Simulation summary

* orthorhombic Ge2SSe (No. 38): rev-vdW-DF2 volume 21.6 Å³/atom
* Se (Pbam): LDA volume 21.5 Å³/atom [measured: Se (P21/c): volume = 29.25 Å³/atom (150 K, diffraction)]